IrPb [Cmcm, #63] / DFT-PBEsol / mean atomic volume: 20.6 Å³ per atom; vs measured: IrPb (P63/mmc): volume 19.21 Å³/atom (diffraction)
Ga₂SnTe [I4̄2d, #122] / DFT-PBEsol / calculated gap between the highest occupied and lowest unoccupied levels: 0.000 eV
ZrAg₂In [Fm3̄m, #225] / PET-OMAD-S (machine-learned potential) / bulk modulus B0: 108 GPa
K2Cu3Ge5O14 [P-1], neutral O vacancy (site 1 of 7), 48-atom cell, from the pure elements / r2SCAN+D3(BJ) / formation energy E_f: 3.24 eV